Computed values

At the WC level, Y2AgSi (No. 225) shows a softest optical mode frequency at q = 0 (negative if unstable) of 99.67 cm^-1.

At the r2SCAN level, MgSiO3 post-perovskite (No. 63) (uniaxial strain ∥ [010]: +2%) shows a softest optical mode frequency at q = 0 (negative if unstable) of 188.9 cm^-1, a mean high-frequency relative permittivity of 3.190 and a long-wavelength refractive index n_∞ averaged over polarisation directions of 1.786. Experiment gives unstrained MgSiO3 (Pbca) an electronic permittivity of 2.66 (along c, 60 K, polarised infrared reflectance). Experiment gives unstrained MgSiO3 (clinoenstatite) a refractive index of 1.654 (at 589 nm, single listed index).